WC gives titanium tantalum nitride (TiTaN₂) (No. 187) a density of electronic states g(E) within roughly 0.2 eV on either side of the Fermi level of 0.428 states/eV per atom and a ⟨vF⟩ of 3.941 10⁵ m/s.

r2SCAN meta-GGA gives the Ag-Cu-Ni-Al compound AgCuNiAl (No. 216) a density of electronic states g(E) within roughly 0.2 eV on either side of the Fermi level of 0.396 states/eV per atom and a ⟨vF⟩ of 8.548 10⁵ m/s.

optB88-vdW predicts that NbWS₂Se₂ (No. 156) (+3% biaxial strain in the (0001) plane) has a density of electronic states g(E) within roughly 0.2 eV on either side of the Fermi level of 0.521 states/eV per atom.

DFT (PBEsol) gives Ni₂SeO (No. 123) a density of electronic states g(E) within roughly 0.2 eV on either side of the Fermi level of 0.900 states/eV per atom, a ⟨vF⟩ of 4.479 10⁵ m/s, a near-EF spin polarization of -5.94 % and a maximum local spin moment of 0.434 μB.

r2SCAN meta-GGA predicts that γ′-Co₄N (+2.4% uniaxial strain along [111]) has a density of electronic states g(E) within roughly 0.2 eV on either side of the Fermi level of 0.850 states/eV per atom, a near-EF spin polarization of -76.17 % and a maximum local spin moment of 2.080 μB. When Co4N (Pm-3m) is measured, the ordered moment is 1.75 μB (film, for Co, 17 K, polarised neutron reflectivity at 0.5 T).

rev-vdW-DF2 predicts that HfZrSe₂Te₂ (No. 164) (+3% biaxial strain in the (0001) plane) has a density of electronic states g(E) within roughly 0.2 eV on either side of the Fermi level of 0.263 states/eV per atom, an E_strained − E_unstrained of 15.41 meV/atom and a mean in-plane normal stress in the tension-positive convention of 2.735 GPa.

DFT-LDA gives A15 Nb₃Ge a density of electronic states g(E) within roughly 0.2 eV on either side of the Fermi level of 1.316 states/eV per atom.

DFT (PBE) gives silver arsenide (AgAs₃) (No. 221) (remark: doubtful: the k-mesh, or the interpolation on it, may be too coarse) a density of electronic states g(E) within roughly 0.2 eV on either side of the Fermi level of 0.625 states/eV per atom and a ⟨vF⟩ of 6.464 10⁵ m/s.

revTPSS predicts that the Y-Ga compound YGa₂ (No. 191) has a density of electronic states g(E) within roughly 0.2 eV on either side of the Fermi level of 0.409 states/eV per atom and a ⟨vF⟩ of 6.523 10⁵ m/s.

rVV10 gives Ru2Cl3Br3 (Amm2) (+2.4% biaxial strain in the (001) plane) a density of electronic states g(E) within roughly 0.2 eV on either side of the Fermi level of 0.800 states/eV per atom, an E_strained − E_unstrained of 5.213 meV/atom and a mean in-plane normal stress in the tension-positive convention of 1.267 GPa.

r²SCAN+rVV10 gives silver indium tin antimonide (Ag₃In₃SnSb) (No. 6) (+2.4% biaxial strain in the (010) plane) (remark: doubtful) a density of electronic states g(E) within roughly 0.2 eV on either side of the Fermi level of 0.351 states/eV per atom.

DFT (PBEsol) gives TlHF₂ (No. 123) (on the lattice of InHF2) a density of electronic states g(E) within roughly 0.2 eV on either side of the Fermi level of 0.076 states/eV per atom.